Simulation summary

When monoclinic IrPdAl₄ (space group C2/m) is calculated with MACE-MPA-0 (machine-learned potential), the ΔE_f is -0.7 eV/atom.
When cubic perovskite SrFeO₃ (space group Pm3̄m) (+4.5% uniaxial strain along [001], other dimensions held) is calculated with DFT (PBEsol), the net spin moment is 0.7 μB per atom. When unstrained SrFeO3 (Pm-3m) is measured, the saturation moment per atom is 0.7 μB (in a saturating field, 4 K, pulsed-field magnetization along [111]).
We ran DFT (PBEsol) on monoclinic Ge₅Si₃C₆ (space group Cm) and found that its polycrystalline transverse sound velocity is 4.369 km/s and its Θ_D (elastic) is 619.0 K.
We ran MACE-MPA-0 (machine-learned potential) on tetragonal WPtAu (space group P4/nmm) and found that its volume per atom is 17 Å3/atom.
We ran DFT-LDA on hexagonal ScAg₅ (space group P6̄2m) and found that its density of electronic states g(E) within roughly 0.2 eV on either side of the Fermi level is 0.503 states/eV per atom.
We ran r2SCAN meta-GGA on In4N2PSb (space group P3m1) (-2% biaxial strain in the (0001) plane) (remark: doubtful) and found that its energy difference ΔE with respect to the unstrained lattice is 6.251 meV per atom.
We ran optPBE-vdW on triclinic NO₂ (space group P1̄) and found that its lowest zone-center optical phonon frequency (negative if imaginary) is 67.02 cm⁻¹.
We ran SevenNet-l3i5 (machine-learned potential) on cubic Ba₃InO (space group Pm3̄m) and found that its longitudinal wave velocity of the polycrystalline aggregate is 2.941 km/s, its polycrystalline transverse sound velocity is 1.602 km/s and its Θ_D (elastic) is 163.8 K.
We ran HISS on tetragonal LuAgO (space group P4/nmm) and found that its second-order elastic constant C33 is 113.5 GPa, its second-order elastic constant C44 is 12.13 GPa, its polycrystalline Poisson's ratio ν (Hill average) is 0.327, its longitudinal wave velocity of the polycrystalline aggregate is 3.517 km/s, its polycrystalline transverse sound velocity is 1.782 km/s and its Θ_D (elastic) is 227.6 K.
When monoclinic CsRbH₄N₂ (space group Pm) is calculated with PBEsol+D3(BJ) (remark: doubtful: it includes the strain energy of another functional's geometry), the ΔE_f is -0.5 eV/atom.
We ran DFT-LDA on trigonal CoPdAg₂In (space group P3m1) and found that its density of electronic states g(E) within roughly 0.2 eV on either side of the Fermi level is 1.328 states/eV per atom, its spin polarization near the Fermi level is -70.55 % and its maximum local spin moment is 1.692 μB.
We ran vdW-DF3-opt1 on rhombohedral Y₃N₂ (space group R3̄m) and found that its volume per atom is 18 Å3/atom.
When orthorhombic Nb₃In (space group Cmmm) is calculated with optB86b-vdW, the theoretical E_g is 0.0 eV. As measured, Nb3In (Pm-3n) has a band gap of 0 eV (a metal, no gap).
We ran DFT (PBEsol) on InAlMo2O8 (space group P-3m1) and found that its G_VRH is 25.52 GPa, its Young's modulus E in the Hill approximation is 64.32 GPa, its second-order elastic constant C11 is 129.4 GPa, its second-order elastic constant C12 is 59.98 GPa and its second-order elastic constant C13 is 20.44 GPa.
We ran r2SCAN meta-GGA on Co2Si2Ge (space group P-3m1) (on the lattice of Co2Ga2Ge) and found that its density of electronic states g(E) within roughly 0.2 eV on either side of the Fermi level is 0.362 states/eV per atom, its direction-averaged Drude plasma frequency is 3.151 eV, its basal-plane Drude plasma energy ħω_p is 3.555 eV, its intraband plasma frequency ω_p (E ∥ c) is 2.124 eV, its orientation-averaged ρλ product is 20.46 10⁻¹⁶ Ω m² and its in-plane ρλ product is 16.48 10⁻¹⁶ Ω m².
We ran DFT (PBEsol) on tetragonal K₂MgSnSe₄ (space group I4̄) (remark: without LO-TO splitting) and found that its top zone-centre optical mode is 304 cm⁻¹.